Computed values

When Ni5Cu (P4/mmm) is calculated with optB88-vdW, the near-Fermi-level density of states (DOS, window half-width ≈ 0.2 eV) is 1.532 states/eV per atom, the spin polarization around the Fermi energy is -73.70 % and the maximum local spin moment is 0.629 Bohr magnetons.

As measured, BaRuO3 (9-layer polytype, R-3m) has a highest zone-centre phonon of 625 cm⁻¹ (single crystal, 300 K, Raman scattering). We ran SevenNet-0 (machine-learned potential) on 3C-BaRuO₃ (remark: without LO-TO splitting) and found that its highest optical phonon frequency at Γ is 391 1/cm.